{"compound": "CuCrCl4", "space_group": "P4/mbm, No. 127", "method": "r2SCAN+U", "theoretical band gap [eV]": 0.33}
{"compound": "LiMnF4", "space_group": "P21/c, No. 14", "method": "a test of r2SCAN+U's magnetic order (no splitting calculated)", "average altermagnetic splitting ⟨ΔE⟩ from HSE06 [eV]": 0.000}
{"compound": "K5AuO2I2", "space_group": "Pbam", "method": "r2SCAN+rVV10", "total magnetic moment per atom [μB per atom]": 0.00}
{"compound": "RbAlTe2", "space_group": "I-4m2, No. 119", "method": "r2SCAN meta-GGA", "ρ [g/cm^3]": 4.39, "ΔE vs. competing phases [meV atom⁻¹]": 73, "atomisation energy per atom [eV per atom]": 3.14}
{"compound": "SrMnO3", "space_group": "C2/m", "method": "r2SCAN meta-GGA", "theoretical E_g^dir [eV]": 1.80, "measured": "SrMnO3 (4H hexagonal perovskite, P63/mmc): band gap = 2.5 eV (film, UV-Vis transmission)"}
{"compound": "Cs2FeO2F", "space_group": "C2221, No. 20", "method": "DFT (PBE)", "total magnetic moment per atom [μB per atom]": 0.00}
{"compound": "RbVF3", "space_group": "Pm-3m, No. 221", "method": "r2SCAN+U+rVV10 fit to orders, mean field", "MFA antiferromagnetic transition temperature T_N by energy-mapping analysis [K]": 136}
{"compound": "Ge2HS4Cl", "space_group": "P1, No. 1", "method": "HSE06 hybrid DFT", "theoretical E_g^dir [eV]": 3.80}